monoclinic Zn2Si2SbPAs2 (No. 5) by AM05 → calculated smallest direct gap 0.755 eV
cubic MoHgBa2O6 (No. 225) by sX-LDA → calculated smallest direct gap 3.626 eV, median energy of the optical transitions 7.702 eV
trigonal Al5InSbAs5 (No. 156) by HSE → calculated smallest direct gap 1.280 eV, hole mass (harmonic mean over directions) 0.277 m_e
tetragonal NaK2GeOF5 (No. 107) by HSE → calculated smallest direct gap 5.347 eV, hole mass (harmonic mean over directions) 2.806 m_e
tetragonal Zn4BeS3Se2 (No. 119) by HSE → calculated smallest direct gap 3.365 eV
monoclinic GaK3H2F4 (No. 12) by HSE → calculated smallest direct gap 7.217 eV
rhombohedral Li5HF4 (No. 166), +4.5% biaxial strain parallel to (0001) by DD-RSH-CAM (remark: doubtful: the k-mesh, or the interpolation on it, may be too coarse) → calculated smallest direct gap 9.530 eV
monoclinic In2Ba3P4 (No. 15) by HSE → calculated smallest direct gap 1.840 eV
monoclinic CdNa2GeSe3Te (No. 8), lattice fixed to that of Ag2CdGeSe3Te by HSE → calculated smallest direct gap 1.840 eV
monoclinic In2Ba3As2P2 (No. 8), -0.75% biaxial strain parallel to (001) by GW (G0W0 from r2SCAN) → calculated smallest direct gap 0.982 eV
monoclinic AuCl3 (gold(III) chloride) (No. 14), +1% biaxial (001) strain at constant perpendicular cell length by r2SCAN+D3(BJ) → calculated smallest direct gap 1.505 eV
orthorhombic Bi2PtCs2 (No. 63) by r²SCAN → calculated smallest direct gap 0.714 eV
cubic PdCs2H6 (No. 225), lattice fixed to that of Rb2PdH6 by WC → calculated smallest direct gap 3.213 eV
rhombohedral GaS (gallium(II) sulfide) (No. 166) by r2SCAN+D3(BJ) → calculated smallest direct gap 2.092 eV; vs experimental value: GaS (3-layer polytype, R-3m): band gap = 2.55 eV (film, room-temperature photoluminescence)
rhombohedral CuSiAsS (No. 160) by GGA-PBEsol (remark: doubtful: the gap is so narrow that the bands may be crossed or inverted) → calculated smallest direct gap 0.323 eV
NaBa2O6Br (Fm-3m) by PBE0@PBE → calculated smallest direct gap 3.423 eV
Ba4Mg4AsP3O2 (Amm2), -3% biaxial strain in the (010) plane by HSE → calculated smallest direct gap 0.789 eV, mean in-plane stress, positive in tension -4.502 GPa
monoclinic Zr2HfS3Se3 (No. 8), -0.8% biaxial strain parallel to (001) by HSE06+D3(BJ) → calculated smallest direct gap 1.521 eV
orthorhombic SnSrS2 (No. 38) by mBEEF → calculated smallest direct gap 0.937 eV
Al5As4Sb (I-4), +2.25% uniaxial strain along [001], other dimensions held by HSE → calculated smallest direct gap 2.336 eV, hole mass (harmonic mean over directions) 0.250 m_e, energy relative to the unstrained cell 4.052 meV/atom, uniaxial stress, positive in tension 2.397 GPa
cubic Ga6Sr4O12S (No. 217), +0.75% biaxial strain parallel to (001) by HSE → calculated smallest direct gap 3.780 eV
CdZn6Se7 (R3m) by GW (G0W0 from r2SCAN) → calculated smallest direct gap 2.038 eV
BaAs2O6 (C2/c), +1.5% uniaxial strain along [001] by r²SCAN → calculated smallest direct gap 3.623 eV
orthorhombic C7BrF4N (No. 33), at 1 gigapascals by r2SCAN+D3(BJ) → calculated smallest direct gap 3.385 eV